Ca2BiTaO6 in Pmm2 by TPSS → electron effective mass 2.06 m₀
tetragonal CsLiTeO4 in I-4, No. 82 by r2SCAN → electron effective mass 0.72 m₀
tetragonal HgZn2PBi in P4mm, No. 99 by LDA → elastic stiffness c11 74.42 GPa, elastic stiffness c12 23.02 GPa, elastic stiffness c13 29.59 GPa, elastic stiffness c33 42.39 GPa, elastic stiffness c44 -35.71 GPa
HgTe in F-43m, +2.4% uniaxial strain along [001], other dimensions held by PBEsol → E_strained − E_unstrained 3.093 meV/atom, uniaxial stress (tension positive) 1.204 GPa
orthorhombic SiSn in Imm2, No. 44 by PBE → G_VRH 27.84 GPa, aggregate Young's modulus Y (VRH) 70.60 GPa, Poisson's ratio from the Hill-averaged bulk and shear moduli 0.268, HV (empirical estimate) 4.204 GPa, polycrystalline longitudinal sound velocity 4.601 km/s, shear sound speed (polycrystalline) 2.590 km/s
orthorhombic ZrWO5 in Pmn21, No. 31, biaxially strained by +1.2% in the (010) plane by PBEsol → electron effective mass 0.61 m₀
hexagonal BaZrTe3 in P63/mmc, No. 194 by PBEsol → N(E) within ~0.2 eV of EF 0.404 states/eV per atom
cubic Na3SbSe4 in I-43m, No. 217 by PBEsol → lattice constant a 7.407 Å, mass per unit volume 4.141 g/cm3, average nearest-neighbor distance 2.705 Å, shortest bond length from Sb to its first coordination sphere 2.501 Å, first-shell Sb bond distance (max.) 2.501 Å; vs observed: a = 7.48 Å (powder XRD)
rhombohedral KBiO2 in R-3m, No. 166, using the RbBiO2 cell parameters by HSE06+D3(BJ)-ATM → calculated energy gap 1.84 eV
trigonal Zn2NiO3 in P-3m1, No. 164 by PBE → electron effective mass 0.22 m₀
Cs2SnI6 in Fm-3m by TASK → calculated energy gap 0.71 eV
rhombohedral Mg6PAs3 in R-3m, No. 166 by PET-MAD-S 1.6 (machine-learned potential) → enthalpy of formation -0.62 eV/atom